DFT results

Task: estimate the DFT-r2SCAN result for tau-boride Ti3Ni20B6.
Answer: rate of change of the top mode's frequency with pressure 4.1 cm-1/GPa, mode Grüneisen parameter γ(ω_max) 1.76, minimum mode Grüneisen parameter for frequencies at or above 50 cm-1 1.4 and B0 246 GPa

Q: What does DFT-r2SCAN give for Cd2BeO3 [Cmc21]?
A: The rate of change of the top mode's frequency with pressure is 8.8 cm-1/GPa, the mode Grüneisen parameter γ(ω_max) is 1.59, the minimum mode Grüneisen parameter for frequencies at or above 50 cm-1 is -1.1 and the B0 is 138 GPa.

Task: estimate the r2SCAN+U result for BaMo(PO4)2 [P-1].
Answer: rate of change of the top mode's frequency with pressure 3.8 cm-1/GPa, mode Grüneisen parameter γ(ω_max) 0.18, minimum mode Grüneisen parameter for frequencies at or above 50 cm-1 -0.4 and B0 56 GPa

Q: What does r2SCAN+U give for YCrO4 [I4122]?
A: The rate of change of the top mode's frequency with pressure is 6.2 cm-1/GPa, the mode Grüneisen parameter γ(ω_max) is 0.94, the minimum mode Grüneisen parameter for frequencies at or above 50 cm-1 is -9.8 and the B0 is 135 GPa.
Experimentally, YCrO4 (zircon, I41/amd) has a bulk modulus of 136 GPa (powder, 300 K, high-pressure XRD).